{"compound": "tetragonal NiAgCu2", "space_group": "I-4m2", "method": "r²SCAN", "V/N [Å^3/atom]": 12.6}
{"compound": "TiCrV2O8", "space_group": "C2/m", "method": "r²SCAN", "total magnetic moment per atom [μ_B/atom]": 0.33}
{"compound": "GaAl2N3", "space_group": "Cm", "system": "neutral O interstitial, 36-atom cell", "method": "LDA", "calculated largest energy gap near the Fermi level [eV]": 3.347, "calculated HOMO-LUMO energy gap ΔEHL [eV]": 3.347, "experimental value": "GaAl2N3 (alloy, P63mc): band gap = 4.87 eV (film, optical transmittance and reflectance)"}
{"compound": "orthorhombic copper disulphide", "space_group": "Pnnm", "system": "(100) slab, t_film = 7.1 Å", "method": "GGA-PBE", "work function φ [eV]": 5.12}
{"compound": "orthorhombic Al2GaAs3", "space_group": "Imm2", "system": "(010) slab, t_film = 18.3 Å", "method": "GGA-PBE", "ionization potential (IP) [eV]": 5.15}
{"compound": "Cu3VSeS3", "space_group": "R3m", "method": "GGA-PBEsol", "heat of formation [eV atom⁻¹]": -0.59}
{"compound": "Bi2Al4O9", "space_group": "Pbam", "method": "mBJ", "calculated largest energy gap near the Fermi level [eV]": 3.969, "calculated HOMO-LUMO energy gap ΔEHL [eV]": 3.969}
{"compound": "monoclinic In4TeSeS2", "space_group": "Cm", "method": "PBE+D3(BJ)", "a [Å]": 17.04, "b [Å]": 4.033, "c lattice constant [Å]": 6.959, "mass density [g/cm³]": 5.128, "nearest-neighbor distance averaged over all atoms [Å]": 2.598, "lattice angle β of the conventional cell [°]": 98.74}
{"compound": "monoclinic Sb4Se3Te3", "space_group": "C2/m", "system": "ultrathin sheet, 2 layers thick", "method": "rev-vdW-DF2", "E_vac − E_CBM [eV]": 4.85}
{"compound": "monoclinic SnSi5GeC5", "space_group": "Pm", "method": "r²SCAN", "avg. distance from Ge to its 4 NNs [Å]": 2.242, "avg. distance from C to its 4 NNs [Å]": 1.988}
{"compound": "monoclinic Ge4SSeTe2", "space_group": "Pm", "system": "neutral Te-on-Se antisite defect (TeSe), 32 atoms/cell", "method": "HSE06@PBE", "calculated largest energy gap near the Fermi level [eV]": 0.919, "calculated HOMO-LUMO energy gap ΔEHL [eV]": 0.919}
{"compound": "rhombohedral nickel monoxide", "space_group": "R-3m", "system": "neutral O interstitial (O_i), 28 atoms/cell", "method": "HSE", "calculated largest energy gap near the Fermi level [eV]": 4.450, "calculated HOMO-LUMO energy gap ΔEHL [eV]": 4.450, "total magnetization of the cell [μB]": 0.000, "maximum site-projected spin moment [μB]": 1.633, "experimental value": "undoped NiO (R-3m): band gap = 3.5 eV (4 K, optical reflectivity)"}